Simulation summary

Task: estimate the r²SCAN result for Mn4GeSi3 (R3).
Answer: shear modulus 100 GPa and Young's modulus 250 GPa

Q: What does r²SCAN give for VSi19CN29H10 (P1)?
A: The energy above competing phases is 76 meV/atom.

Task: estimate the r²SCAN+rVV10 result for Zn2TeSe (I-42d).
Answer: density 5.57 g/cm³ and cohesive energy 2.81 eV/atom

Q: What does r²SCAN+rVV10 give for dithallium sulfide (P6_3/mmc)?
A: The density is 8.01 g/cm³, the energy above competing phases is 25 meV/atom and the cohesive energy is 2.99 eV/atom.
As measured, Tl2S (R-3) has a cohesive energy of 2.52 eV per atom (heats of formation). As measured, Tl2S (carlinite, R-3) has a density of 8.39 g/cm³ (single crystal).

Q: What does r²SCAN give for Ba2Cu2Se3 (Imm2)?
A: The net moment is 0.00 μB per atom.

Q: What does r²SCAN give for FeNi2Sn3 (Cmmm)?
A: The density is 8.36 g/cm³, the energy above competing phases is 97 meV/atom and the states at Fermi level is 0.46 per eV per atom.

Q: What does rev-vdW-DF2 give for InAlS2 (I-4m2)?
A: The density is 3.77 g/cm³ and the energy above competing phases is 89 meV/atom.

Task: estimate the r²SCAN+U result for Cu3ZnBeO5 (Cm).
Answer: energy of formation -1.35 eV per atom

Q: What does r²SCAN give for HfZn3 (Cmcm)?
A: The energy of formation is -0.23 eV per atom.

Task: estimate the GGA-PBEsol result for Mg4Ti3VN8 (R-3m).
Answer: energy of formation -1.35 eV per atom

Q: What does r²SCAN+rVV10 give for NbTeF2 (C2/m)?
A: The volume is 18.4 Å³ per atom.

Q: What does r²SCAN give for ZrFe2Cu (I4/mmm)?
A: The volume is 14.8 Å³ per atom.

Task: estimate the r²SCAN+rVV10 result for boron subphosphide (Cmce).
Answer: net moment 0.00 μB per atom

Q: What does r²SCAN give for ScIrB2 (Pnma) (no spin)?
A: The energy of formation is -0.70 eV per atom.

Q: What does r²SCAN give for LuTcN3(012) (Pnma) (remark: perhaps lowered by a distortion)?
A: The surface energy is 0.97 J/m².

Q: What does r²SCAN+U give for zinc metavanadate (P-3)?
A: The energy of formation is -2.18 eV per atom.

Q: What does r²SCAN+rVV10 give for CoSiTe4 (P-3m1)?
A: The net moment is 0.00 μB per atom.

Q: What does r²SCAN give for ScAlB2O6 (C2/c)?
A: The shear modulus is 159 GPa and the Young's modulus is 389 GPa.

Q: What does constrained RPA (on PBEsol's bands without spin) give for Ca3ZnCoO6 (R-3c) (bands: pbesol)?
A: The repulsion U in the frontier d bands by constrained RPA is 2.5 eV, the Hund's coupling J in the frontier d bands by constrained RPA is 0.31 eV, the ratio U/W of the frontier d bands by constrained RPA is 0.83 and the ratio of the cost of moving an electron between two ions to its orbitals' spread by hopping is 2.54.

Q: What does r²SCAN+U give for BaLaV2O6 (I-4m2)?
A: The largest atomic moment is 1.35 μB, the magnetisation is 0.00 T and the lead of parallel spins over the best other order is -13 meV per magnetic atom.

Task: estimate the r²SCAN result for Na2GeIrO6 (P2_1/c).
Answer: bulk modulus 170 GPa

Task: estimate the derived from a Pourbaix diagram (r²SCAN, with tabulated energies of ions and oxides) result for Cd2Mn3O8 (C2/m) (pH: 14).
Answer: largest driving force per Mn atom to decompose in water at pH 14 from 0.6 to 1.5 V 0.37 eV

Task: estimate the r²SCAN result for Na2Ti3N4(0001) (P-3m1).
Answer: surface energy 0.50 J/m²

Q: What does r²SCAN+rVV10 give for Ag2SbXeF11 (C2/c)?
A: The net moment is 0.00 μB per atom.

Q: What does r²SCAN+rVV10 give for SmSF (Cmme)?
A: The energy of formation is -3.15 eV per atom.

Task: estimate the HSE06 result for Zr3Pt4Sb4 (Pc).
Answer: calculated band gap 1.19 eV

Task: estimate the r²SCAN result for Ba2Fe3RuGe4(22-1) (C2).
Answer: surface energy 0.79 J/m²

Q: What does r²SCAN+rVV10 give for NiAs2S4 (P21/c)?
A: The volume is 20.6 Å³ per atom.

Q: What does r²SCAN give for ZrFeCo4Al2(103) (I4_1/amd)?
A: The surface energy is 2.38 J/m².

Task: estimate the r²SCAN+rVV10 result for ScVWO7 (P-1).
Answer: calculated band gap 3.24 eV

Task: estimate the r²SCAN+rVV10 result for Rh2OS2 (P2_1/c).
Answer: calculated band gap 0.65 eV

Task: estimate the r²SCAN+rVV10 result for CoFeSe3 (R3c).
Answer: density 7.00 g/cm³, energy above competing phases 117 meV/atom, cohesive energy 3.86 eV/atom and states at Fermi level 0.34 per eV per atom